Li2CuHgSb2 [P3m1] (1 + 1 superlattice) was studied in PBEsol+D3(BJ) (remark: doubtful: it includes the strain energy of another functional's geometry), where its enthalpy of formation equals -0.30 eV per atom. Within r2SCAN, fcc Ir [Fm-3m] is found to have a mean atomic volume of 14.3 A^3/atom. In the lab, it shows a volume of 14.15 Å³/atom (diffraction). Within PBE, ordered NiSb0.5As0.5 [P-6m2] is found to have a DOS near EF (about ±0.4 eV) of 0.535 states/eV per atom. Within r2SCAN+rVV10, a sheet of CoO2 (two layers, parallel, O over Co) is found to have a DOS near EF (about ±0.2 eV) of 0.657 states/eV per atom, a spin polarization near the Fermi level of -99.42 % and a highest spin moment of any atom of 0.725 μ_B. CoFe2Ni2 [P4/m] ((1,1) superlattice) was studied in SevenNet-l3i5 (machine-learned potential), where its Voigt–Reuss–Hill shear modulus equals 75.32 GPa, its VRH Young's modulus equals 200.3 GPa, its VRH Poisson's ratio equals 0.330, its polycrystalline longitudinal elastic wave velocity vl equals 5.863 km s⁻¹, its transverse elastic wave velocity in the polycrystal equals 2.955 km s⁻¹ and its Debye temperature from elastic wave velocities equals 442.4 K. Within PBEsol, TaVCo6 [Cmmm] (1 + 1 superlattice) is found to have a net magnetization of 0.51 Bohr magnetons per atom. Within PBE, a sheet of WO2 (two layers, turned 180°, O over O) is found to have an E_vac − E_CBM of 5.09 eV. Within MACE-MPA-0 (machine-learned potential), GeHg2O6Pb [R32] ((2,2) superlattice) is found to have an enthalpy of formation of -0.90 eV per atom. Within PBEsol, Pb4S2SeTe [Pm] is found to have an enthalpy of formation of -0.45 eV per atom. Within r2SCAN, CoNiCu2Al4 [P4/mmm] (1 + 1 superlattice) is found to have a DOS near EF (about ±0.4 eV) of 0.251 states/eV per atom, a spin polarization near the Fermi level of 1.23 % and a highest spin moment of any atom of 0.772 μ_B. Within LDA, ordered Sn0.5Ge0.5SSe0.75Te0.25 [P3m1] ((4,4) superlattice) is found to have an enthalpy of formation of -0.26 eV per atom. Within PBE, CdHg2Zn3S6 [Cm] is found to have an enthalpy of formation of -0.51 eV per atom. Within r2SCAN+D3(BJ), a 2D sheet of Bi2STe2 is found to have a lattice parameter a of 4.244 angstrom, an average nearest-neighbor distance of 3.016 angstrom and a separation of the outermost nuclei along the surface normal of 7.047 angstrom. Within WC, ZrNbN2 [P4/mmm] (remark: doubtful: it includes the strain energy of another functional's geometry) is found to have an enthalpy of formation of -1.78 eV per atom. Within GLLB-SC, ordered ZnS0.75Se0.25 [Cm] is found to have an electron effective mass of 0.18 m_0. Within HSE06, a 2D sheet of BiGeSbTe4 is found to have a computed band gap of 0.59 eV.